Calculated properties

Rb$_{4}$CuAu$_{3}$O$_{8}$ (space group Cm, No. 8) (at 1.5 gigapascals) was studied in WC, where its computed E$_{g}$ (direct) equals 0.629 eV.

BaAu$_{2}$SiSe$_{4}$ (space group I222, No. 23) was studied in DFT (PBEsol), where its computed E$_{g}$ (direct) equals 0.612 eV.

SnHgZn2S4 (space group I-42m) (-2% biaxial strain in the (001) plane) was studied in hybrid DFT (HSE06), where its computed E$_{g}$ (direct) equals 2.183 eV, its harmonic mean of the directional hole effective masses equals 1.533 m0, its energy difference ΔE with respect to the unstrained lattice equals 3.410 meV atom⁻¹ and its mean in-plane stress σ$_{∥}$ (positive = tensile) equals -1.084 GPa.

Ag2CdZrSSe3 (space group Amm2) was studied in hybrid DFT (HSE06), where its computed E$_{g}$ (direct) equals 1.950 eV.

ilmenite NiTiO$_{3}$ (space group R$\bar{3}$, No. 148) was studied in DFT (r2SCAN), where its computed E$_{g}$ (direct) equals 2.349 eV.

Within DFT (PBEsol), Sr$_{6}$TeS$_{4}$Se (space group C2/m, No. 12) (at 2 gigapascals) is found to have a computed E$_{g}$ (direct) of 2.254 eV.

Experiment gives PbSnO3 (Fd-3m) at ambient pressure a band gap of 2.8 eV (powder, UV-vis diffuse reflectance). Within hybrid DFT (HSE06), PbSnO$_{3}$ (space group C2/m, No. 12) (at 6 gigapascals) is found to have a computed E$_{g}$ (direct) of 2.904 eV.

Within DFT (LDA), BiSnPS$_{6}$ (space group R3, No. 146) (ε$_{biax}$ = +3% in the (0001) plane, all other strains zero) is found to have a computed E$_{g}$ (direct) of 0.887 eV.

Within hybrid DFT (HSE06), Ca$_{2}$CN$_{2}$H$_{2}$ (space group P$\bar{3}$m1, No. 164) (keeping the Sr$_{2}$CN$_{2}$H$_{2}$ lattice) is found to have a computed E$_{g}$ (direct) of 4.673 eV, a harmonic mean of the directional hole effective masses of 1.365 m0, a Voigt–Reuss–Hill shear modulus of 19.16 GPa, a VRH-averaged elastic modulus E of 45.34 GPa, a single-crystal elastic constant C11 of 45.78 GPa and a single-crystal elastic constant C12 of 9.55 GPa.

Within rVV10, beta-acetonitrile (C$_{2}$H$_{3}$N) (at 3 gigapascals) is found to have a computed E$_{g}$ (direct) of 5.962 eV.

Within DFT (PBEsol), K$_{2}$CuAuBr$_{6}$ (space group I4/mmm, No. 139) is found to have a computed E$_{g}$ (direct) of 0.343 eV.

COS (space group R3m, No. 160) (+1% isotropic strain within the (10$\bar{1}$0) plane) was studied in DD-r2SCANH, where its computed E$_{g}$ (direct) equals 8.863 eV.

Within hybrid DFT (HSE06), PbO2 (space group Pnma) (+2% uniaxial strain along [010]) (remark: doubtful) is found to have a computed E$_{g}$ (direct) of 0.526 eV.

Th$_{4}$N$_{2}$Sb$_{2}$SO (space group C222, No. 21) was studied in hybrid DFT (HSE06), where its computed E$_{g}$ (direct) equals 0.778 eV and its optical transition energy (median) equals 3.807 eV.

Within evGW0@PBEsol, YSeH (space group P$\bar{6}$m2, No. 187) is found to have a computed E$_{g}$ (direct) of 3.226 eV and an optical transition energy (median) of 6.473 eV.

When unstrained SnS2 (P-3m1) is measured, the smallest direct gap is 2.88 eV (optical measurement). Within HSE06+D3, 4H-SnS$_{2}$ (-2% strain applied along the [11$\bar{2}$0] axis) is found to have a computed E$_{g}$ (direct) of 2.540 eV, an optical transition energy (median) of 6.819 eV, an energy difference ΔE with respect to the unstrained lattice of 3.852 meV atom⁻¹ and a uniaxial stress σ (positive in tension) of -2.624 GPa.

Within DFT (PBEsol), ordered Cd$_{0.5}$Mg$_{0.5}$O (space group Cmc2$_{1}$, No. 36) is found to have a computed E$_{g}$ (direct) of 0.627 eV.

TlCu$_{2}$InCl$_{6}$ (space group R$\bar{3}$, No. 148) (-1.5% strain applied along the [11$\bar{2}$0] axis) was studied in hybrid DFT (HSE06), where its computed E$_{g}$ (direct) equals 2.890 eV, its energy difference ΔE with respect to the unstrained lattice equals 0.350 meV atom⁻¹ and its uniaxial stress σ (positive in tension) equals -0.221 GPa.

Within HISS+SOC, Ti$_{6}$Ga$_{2}$O (space group Fm$\bar{3}$m, No. 225) is found to have a computed E$_{g}$ (direct) of 0.412 eV and a harmonic mean of the directional hole effective masses of 1.055 m0.

K4HgP2 (space group R-3m) (+0.5% biaxial strain in the (11-20) plane) was studied in HSE06@PBE, where its computed E$_{g}$ (direct) equals 1.629 eV.

C$_{4}$H$_{10}$N$_{4}$O$_{2}$ (space group P2$_{1}$/c, No. 14) (shear strain of +3.6% between the [010] and [001] directions) was studied in DFT (LDA), where its computed E$_{g}$ (direct) equals 4.538 eV.

SrGe$_{2}$I$_{6}$ (space group C2/m, No. 12) (-1% isotropic strain within the (001) plane) was studied in hybrid DFT (HSE06), where its computed E$_{g}$ (direct) equals 3.117 eV.

Si2N2O (space group Cmc21) (+1.2% shear strain between [100] and [010]) was studied in hybrid DFT (HSE06), where its computed E$_{g}$ (direct) equals 6.615 eV, its harmonic mean of the directional hole effective masses equals 2.110 m0, its energy difference ΔE with respect to the unstrained lattice equals 0.433 meV atom⁻¹ and its shear stress equals 0.965 GPa.

C$_{7}$F$_{5}$N (space group Pc, No. 7) was studied in HSEsol, where its computed E$_{g}$ (direct) equals 4.870 eV.

SrPbHf$_{2}$O$_{6}$ (space group Imm2, No. 44) was studied in hybrid DFT (HSE06), where its computed E$_{g}$ (direct) equals 4.921 eV and its optical transition energy (median) equals 8.934 eV.

Within HSEsol, half-Heusler YNiBi (-2% isotropic strain within the (001) plane) (remark: doubtful: the run may have ended in a false, metastable or unconverged electronic or spin state) is found to have a computed E$_{g}$ (direct) of 1.201 eV.

When unstrained YTaO4 (C2/c) is measured, the optical gap is 5.0 eV (single crystal, absorption edge from Tauc plots of polarized transmittance). M'-YTaO4 (space group P2/c) (+1.2% shear strain between [100] and [010]) was studied in sX-LDA, where its computed E$_{g}$ (direct) equals 5.768 eV.

Experimentally, BN (hexagonal layered, P63/mmc) has a smallest direct gap of 6.36 eV (film, 300 K, photocurrent excitation spectroscopy). BN (space group P$\bar{6}$m2, No. 187) was studied in GFN1-xTB (tight binding), where its computed E$_{g}$ (direct) equals 3.972 eV.

Within hybrid DFT (HSE06), GaSeS (space group P1, No. 1) is found to have a computed E$_{g}$ (direct) of 1.877 eV.

Measurements on unstrained BaMoO4 (I41/a) find a band gap of 4.43 eV (Urbach fit of absorption edge). Within hybrid DFT (HSE06), scheelite-type BaMoO$_{4}$ (-1.5% strain applied along the [100] axis) is found to have a computed E$_{g}$ (direct) of 5.702 eV, a harmonic mean of the directional hole effective masses of 3.228 m0, an energy difference ΔE with respect to the unstrained lattice of 0.730 meV atom⁻¹ and a uniaxial stress σ (positive in tension) of -0.808 GPa.

Within HLE17, Cd$_{5}$HgS$_{3}$Te$_{3}$ (space group Cm, No. 8) (-1.6% isotropic strain within the (001) plane) is found to have a computed E$_{g}$ (direct) of 0.961 eV.

Within HSE12, SbOBr (space group P4/nmm, No. 129) (+4.5% isotropic strain within the (001) plane) is found to have a computed E$_{g}$ (direct) of 2.714 eV and a harmonic mean of the directional hole effective masses of 0.793 m0.